ZrTi4V2N7 [R3m, no. 160] by PET-OMat-S (machine-learned potential) -> cell volume per atom 9.7 A^3/atom
Cd4HgTe5 [R3m, no. 160], under biaxial strain of +1.6% in the (0001) plane by Stillinger-Weber (force field) -> cell volume per atom 34.6 A^3/atom
W2Se3Te [P-3m1, no. 164], P-3m1 configuration, 6% heteroatomic pairs by PBE+D3(BJ) -> cell volume per atom 20.9 A^3/atom
HfNbO4 [R-3m, no. 166], uniaxial [0001] strain of +1.2% by CHGNet 0.3.0 (machine-learned potential) -> cell volume per atom 10.9 A^3/atom
Pb3O2Se [I4/mmm, no. 139] by MACE-MPA-0 (machine-learned potential) -> cell volume per atom 22.7 A^3/atom
CdSn3S2Se2 [R-3m, no. 166], under biaxial strain of -0.5% in the (0001) plane by LDA -> cell volume per atom 23.1 A^3/atom
Ag5CuSn2 [Pm, no. 6], uniaxial [001] strain of -1.5% by LDA -> cell volume per atom 16.9 A^3/atom
BiSb [Fm-3m, no. 225] by r²SCAN -> cell volume per atom 32.1 A^3/atom
BaSrTi2O6 [R3m, no. 160], under biaxial strain of +1% in the (0001) plane by PBEsol+SOC -> cell volume per atom 12.4 A^3/atom
TiSiO4 [Cmmm], +0.8% biaxial strain in the (001) plane by PBE -> cell volume per atom 9.5 A^3/atom
Bi2Te2Se [R-3m, no. 166], under biaxial strain of -1% in the (0001) plane by GFN1-xTB (tight binding) -> cell volume per atom 28.3 A^3/atom
Au3Bi3In2Sn [P3m1, no. 156], under biaxial strain of +2% in the (0001) plane by PET-OMAD-S (machine-learned potential) -> cell volume per atom 26.3 A^3/atom
La2Se3 [R-3m, no. 166] by MACE-MPA-0+D3(BJ) (machine-learned potential) -> cell volume per atom 32.5 A^3/atom
Ca2Ge [Fm-3m, no. 225] by r²SCAN -> cell volume per atom 30.7 A^3/atom [lab value: Ca2Ge (P63mc): volume = 31.39 Å³/atom (diffraction)]
PtNi3Si4 [Pmc21], +1.5% biaxial strain in the (001) plane by PBE -> cell volume per atom 13.2 A^3/atom
SnSi4C5 [Cm], -1% uniaxial strain along [010] by PBEsol -> cell volume per atom 11.2 A^3/atom
Bi2Se3 [Pnma, no. 62], under biaxial strain of -4.5% in the (010) plane by LDA -> cell volume per atom 25.7 A^3/atom [lab value: unstrained Bi2Se3 (Pnma): volume = 28.11 Å³/atom (diffraction)]
Ge5Si3 [P3m1], +1.5% biaxial strain in the (0001) plane by r²SCAN -> cell volume per atom 22.2 A^3/atom
In4PO4Cl [C2/m, no. 12] by PBE -> cell volume per atom 18.5 A^3/atom
Al2O3 [R3m, no. 160], under biaxial strain of -2% in the (0001) plane by PET-OMAD-S (machine-learned potential) -> cell volume per atom 8.8 A^3/atom [lab value: unstrained Al2O3 (R-3c): volume = 8.48 Å³/atom (diffraction)]
Eu2PtAu [Fm-3m, no. 225], under biaxial strain of +2.4% in the (001) plane by SevenNet-l3i5 (machine-learned potential) -> cell volume per atom 25.7 A^3/atom
brucite MgH2O2 [P-3m1] by MACE-MPA-0+D3(BJ) (machine-learned potential) -> cell volume per atom 8.0 A^3/atom [lab value: volume = 8.20 Å³/atom (diffraction)]
GeBi4Te7 [P-3m1] by rev-vdW-DF2 -> cell volume per atom 33.3 A^3/atom
inverse perovskite Ca3SnO by PBEsol -> cell volume per atom 21.8 A^3/atom [lab value: volume = 22.59 Å³/atom (diffraction)]
Nb [Fm-3m, no. 225] by r²SCAN -> cell volume per atom 18.7 A^3/atom [lab value: Nb (Im-3m): volume = 18.56 Å³/atom (diffraction)]
Ti2TaAl3 [Pmmm, no. 47], under biaxial strain of +1% in the (100) plane by EAM (force field) (remark: doubtful: it relaxed to a cell whose proportions differ from the given one's by over 8%) -> cell volume per atom 17.9 A^3/atom
orthorhombic tridymite (SiO2) [C2221, no. 20], under biaxial strain of -0.75% in the (001) plane by Vashishta (force field) -> cell volume per atom 14.2 A^3/atom [lab value: unstrained SiO2 (C2221): volume = 15.08 Å³/atom (diffraction)]
MoReS2Se2 [Cm, no. 8], under biaxial strain of +2% in the (100) plane by PBE+D3(BJ) -> cell volume per atom 18.7 A^3/atom
Si2CGe [P-4m2, no. 115], under biaxial strain of +2% in the (001) plane by PBE+D3(BJ) -> cell volume per atom 15.3 A^3/atom
GaY5N6 [Amm2, no. 38] by PBEsol -> cell volume per atom 15.9 A^3/atom
Ge2Si [P3m1, no. 156] by PET-OMAD-S (machine-learned potential) -> cell volume per atom 21.7 A^3/atom
BaCaHf2O6 [I-42m, no. 121] by r²SCAN -> cell volume per atom 13.7 A^3/atom